At the PET-MAD-S 1.6 (machine-learned potential) level, perovskite potassium magnesium trifluoride [Pm-3m] shows a volume of 12.6 Å³ per atom. In the lab, it shows a volume of 12.67 Å³/atom (diffraction).
At the DFT-PBE level, rutile magnesium difluoride (pressurized to 4 GPa) shows a volume of 11.2 Å³ per atom. In experiments on MgF2 (P42/mnm) at ambient pressure, the volume is 10.88 Å³/atom (diffraction).
At the PET-MAD-S 1.6 (machine-learned potential) level, loellingite iron diarsenide (+3% strain applied along the [100] axis) shows a volume of 15.2 Å³ per atom. In the lab, unstrained FeAs2 (Pnnm) shows a volume of 15.19 Å³/atom (diffraction).
According to WC, Hf2ZrC2N [P-3m1] (on the lattice of Hf2TaC2N) has a density of states within about 0.2 eV of the Fermi level of 0.163 states/eV per atom.
At the DFT-PBEsol level, YScIn2N4 [I-4m2] shows an electron effective mass of 0.19 electron masses.
At the DFT-PBE level, PbCaLi2O4 [I-42m] shows a formation energy of -1.83 eV per atom.
According to DFT-PBEsol, AgIr [P4/mmm] has a volume of 15.3 Å³ per atom.
According to vdW-DF-cx, InAlNSb [R3m] has a density of states within about 0.2 eV of the Fermi level of 0.222 states/eV per atom.
At the MS2 level, layered RhLiO2 ((0001) plane strained biaxially by -3%, remaining dimensions unchanged) shows a theoretical smallest direct gap of 2.312 eV.
At the DFT-PBE level, WNbSi4 [P4/mmm] shows a volume of 14.2 Å³ per atom.
At the PET-MAD-S 1.6 (machine-learned potential) level, ZnSe (zinc(II) selenide) shows a volume of 22.7 Å³ per atom. When ZnSe (F-43m) is measured, the volume is 22.76 Å³/atom (diffraction).
According to MACE-MPA-0 (machine-learned potential), Ta2MoN3 [P-6] has a lowest optical phonon at the zone centre (negative if imaginary) of 53.27 cm⁻¹.